GGA-PBE predicts that GaBi [R-3m] has a formation enthalpy of 0.14 eV atom⁻¹.

MACE-MPA-0 (machine-learned potential) gives HgZnO2 [P3m1] a formation enthalpy of -0.89 eV atom⁻¹.

MACE-MPA-0 (machine-learned potential) predicts that MgO [Pm-3n] has a formation enthalpy of -2.70 eV atom⁻¹. Experiment gives MgO (Fm-3m) a formation enthalpy of -601.6 kJ/mol, or -3.118 eV/atom.

GGA-PBE predicts that SrMg2CaH8 [P-3m1] has a formation enthalpy of -0.21 eV atom⁻¹.

GGA-PBEsol gives Hf8Al2C3N3 [P-3m1] a formation enthalpy of -1.35 eV atom⁻¹.

GGA-PBEsol predicts that HfNbCN [R3m] has a formation enthalpy of -1.29 eV atom⁻¹.

GGA-PBEsol predicts that LiPt7 [Fm-3m] has a formation enthalpy of -0.25 eV atom⁻¹.

GGA-PBE predicts that Mg2Cu3Au [R-3m] has a formation enthalpy of -0.22 eV atom⁻¹.

SevenNet-l3i5 (machine-learned potential) gives Sc4O4TeSe [Cmmm] a formation enthalpy of -2.80 eV atom⁻¹.

r²SCAN gives Pr2CuO4 [I4/mmm] (remark: doubtful) a formation enthalpy of -2.85 eV atom⁻¹.

LDA gives In2AlPAs2 [I-4m2] a formation enthalpy of -0.30 eV atom⁻¹.

LDA predicts that ZrTa2C3 [P-3m1] (remark: doubtful: it includes the strain energy of another functional's geometry) has a formation enthalpy of -0.81 eV atom⁻¹.

GGA-PBEsol predicts that Ag6SiMoO8 [R3] (remark: doubtful: it includes the strain energy of another functional's geometry) has a formation enthalpy of -0.97 eV atom⁻¹.

rev-vdW-DF2 gives WSn3Se8 [P-3m1] a formation enthalpy of -0.22 eV atom⁻¹.

PBE+U predicts that V3Pb2O9 [Cc] has a formation enthalpy of -2.20 eV atom⁻¹.

GGA-PBEsol gives Zn3PbTe4 [P6_3mc] a formation enthalpy of -0.27 eV atom⁻¹.

LDA gives InB3N4 [C2/m] (remark: doubtful: it includes the strain energy of another functional's geometry) a formation enthalpy of -0.79 eV atom⁻¹.

r2SCAN+D3(BJ) gives LiAgCl2 [R-3m] a formation enthalpy of -1.37 eV atom⁻¹.

GGA-PBE predicts that Sn2Pb3CGe4 [R3m] (remark: doubtful: it includes the strain energy of another functional's geometry) has a formation enthalpy of 0.47 eV atom⁻¹.

SevenNet-l3i5 (machine-learned potential) predicts that Pb3HfTi2O9 [P4mm] has a formation enthalpy of -2.39 eV atom⁻¹.

vdW-DF-C09 gives CsCl-type CoGa (remark: doubtful: it includes the strain energy of another functional's geometry) a formation enthalpy of -0.28 eV atom⁻¹. Experiment gives CoGa (Pm-3m) a formation enthalpy of -71 kJ/mol (B2).

r²SCAN predicts that RhCuAl2 [P4/mmm] has a formation enthalpy of -0.70 eV atom⁻¹.

PET-OMat-S (machine-learned potential) predicts that CaZrNi4Ge4 [C2/m] has a formation enthalpy of -0.54 eV atom⁻¹.

GGA-PBE gives Ge2Bi2Te5 [Cm] a formation enthalpy of -0.11 eV atom⁻¹. In the lab, Ge2Bi2Te5 (P-3m1) shows a formation enthalpy of -210 kJ/mol (powder, 298 K, EMF of concentration cells).